Calculated properties

With r2SCAN+rVV10, we obtain for BiTeCl (P6$_{3}$mc, hexagonal) a modulus of elasticity in shear of 12.8 GPa and a Young's modulus of 32.4 GPa.
With GGA-PBE, we obtain for TmPd2Sn (Fm-3m) a modulus of elasticity in shear of 27.2 GPa and a Young's modulus of 76 GPa.
Calculations on anti-Ruddlesden–Popper Ca4As2O (I4/mmm) (no spin) with r²SCAN yield a modulus of elasticity in shear of 46 GPa and a Young's modulus of 111 GPa.
With r²SCAN, we obtain for MoSi2-type Au$_{2}$Al a modulus of elasticity in shear of 30 GPa and a Young's modulus of 85 GPa.
Experimentally, LuPO4 (I41/amd) has a shear modulus of 73.3 GPa (Hill average of elastic constants measured by Brillouin scattering) and a Young's modulus of 192.1 GPa (Hill average of elastic constants measured by Brillouin scattering). With r²SCAN, we obtain for zircon-type LuPO4 (I41/amd) a modulus of elasticity in shear of 76 GPa and a Young's modulus of 196 GPa.
Calculations on the vanadium cobalt gallium antimonide V$_{2}$Co$_{2}$GaSb (I$\bar{4}$2d, tetragonal) with r2SCAN+rVV10 yield a modulus of elasticity in shear of 81.9 GPa and a Young's modulus of 213 GPa.
With r²SCAN, we obtain for the gadolinium iridium silver hydride GdIrAgH$_{6}$ (F$\bar{4}$3m, cubic) a modulus of elasticity in shear of 16 GPa and a Young's modulus of 44 GPa.
With r2SCAN+rVV10, we obtain for the thallium indium arsenide Tl$_{3}$InAs$_{2}$ (P$\bar{1}$, triclinic) (NM calculation) a modulus of elasticity in shear of 11 GPa and a Young's modulus of 30 GPa.